DFT results

[r²SCAN] Rh2GeSb (space group Pmc2_1, #26): λ_e-ph = 0.227, mean free path l_e of conduction electrons at 300 K = 12.71 nm
[GGA-PBEsol] MoGeSi (space group Imm2, #44), on the lattice of TiGeSi: λ_e-ph = 0.912, mean free path l_e of conduction electrons at 300 K = 2.931 nm
[r²SCAN] tungsten molybdenum silicide (W2MoSi) (space group Ama2, #40): λ_e-ph = 0.435, mean free path l_e of conduction electrons at 300 K = 7.555 nm
[r²SCAN] ruthenium boride (RuB2) (space group Pmmn, #59), +1% biaxial strain in the (010) plane: λ_e-ph = 0.419, mean free path l_e of conduction electrons at 300 K = 7.792 nm [observed: unstrained RuB2 (Pmmn): electron–phonon coupling constant = 0.37 (polycrystal, by McMillan's formula, McMillan formula)]